Simulation summary

crystal & symmetry & case & measured & method & calculated electronic band gap [eV] \\
\hline
CsAsTe2 & R3m & - & - & HSE06 & 1.17 \\
NbTa2ZrB4 & No. 25 & - & - & r2SCAN & 0.00 \\
NiCo3Fe2 & No. 99 & - & - & HSE06 & 0.00 \\
Ta4Re & R-3m & - & - & HSE03 & 0.00 \\
Fe2LuSi2 & No. 139 & - & - & PBEsol & 0.00 \\
PdSeO3 & P21/m & -2.4% biaxial strain in the (001) plane & PdSeO3 (P21/m): optical gap 2.71 eV (nanostructure, 2 layers, UV-vis absorption) & HSE06 & 2.63 \\
Zn8SeTe7 & No. 156 & - & - & GW (G₀W₀@r2SCAN) & 1.86 \\
SrCa2MgO4 & Cmmm & - & - & DD-r2SCANH & 6.49 \\